Calculated properties

When Ba2HfPbO6 (P4/mmm) (+0.75% biaxial strain in the (001) plane) is calculated with HSE06@PBE (remark: doubtful: the step to a band edge, which was taken from another method's bands, may not hold here), the calculated VBM–CBM gap is 1.95 eV. When wurtzite BeSe (P63mc) is calculated with HSE06@PBE, the calculated VBM–CBM gap is 4.07 eV. As measured, BeSe (F-43m) has a band gap of 4.2 eV. When GaTlPAs (P3m1) (uniaxial strain ε = +2% along [0001]) is calculated with DFT (r2SCAN), the calculated VBM–CBM gap is 0.00 eV. When Sc2YN3 (I4/mmm) ((110) in-plane biaxial strain of -2.25%, no out-of-plane cell relaxation) is calculated with DFT (PBEsol), the calculated VBM–CBM gap is 0.00 eV. We ran r2SCAN+rVV10 on Al3Pt5 (Pbam) and found that its calculated VBM–CBM gap is 0.00 eV. We ran HSE06@PBE on alpha-AlLiO2 (R-3m) and found that its calculated VBM–CBM gap is 8.32 eV. When MoSSe (P-6m2) (uniaxial strain ε = -0.5% along [11-20]) is calculated with GW (G₀W₀@PBE), the calculated VBM–CBM gap is 1.12 eV. In the lab, MoSSe (Janus 1H monolayer, P3m1) shows an optical gap of 1.75 eV (monolayer, 77 K, photoluminescence). When Co10Pd5Ni (Pm) is calculated with DFT (PBEsol), the calculated VBM–CBM gap is 0.00 eV. We ran DFT (PBE) on ScY (P-6m2) (biaxial ε∥ = -1.2%, (0001) plane) and found that its calculated VBM–CBM gap is 0.00 eV. When 2H-WSe2 (P63/mmc) (under an applied pressure of 2 GPa) is calculated with GW (G₀W₀@PBE), the calculated VBM–CBM gap is 1.09 eV. When WSe2 (layer-type, P63/mmc) at ambient pressure is measured, the band gap is 1.2 eV. When InGa3Sb4 (R3m) (at 2 GPa) is calculated with hybrid DFT (HSE06), the calculated VBM–CBM gap is 0.37 eV. In the lab, Ga0.75In0.25Sb (alloy, F-43m) at ambient pressure shows a band gap of 0.5 eV (polycrystal, 300 K, electrical and optical). When WHfO4 (P4/mmm) is calculated with AM05, the calculated VBM–CBM gap is 0.00 eV. When Ge2Sc2Te5 (P-3m1) (P-3m1 ordered phase, 14% dissimilar pairs) is calculated with DFT (LDA), the calculated VBM–CBM gap is 0.00 eV. When Pt3NiSi4 (R3) is calculated with DFT (PBEsol), the calculated VBM–CBM gap is 0.00 eV. We ran PBE+D3(BJ) on stannite SnHgCu2Se4 ([100], [001] shear strain component = +4.5%) and found that its calculated VBM–CBM gap is 0.00 eV. Experiment gives unstrained SnHgCu2Se4 (tetragonal, I-42m) a band gap of 0.17 eV. We ran SCAN on WSTe (P63mc) (P3m1 ordered phase, 40% dissimilar pairs) and found that its calculated VBM–CBM gap is 0.64 eV.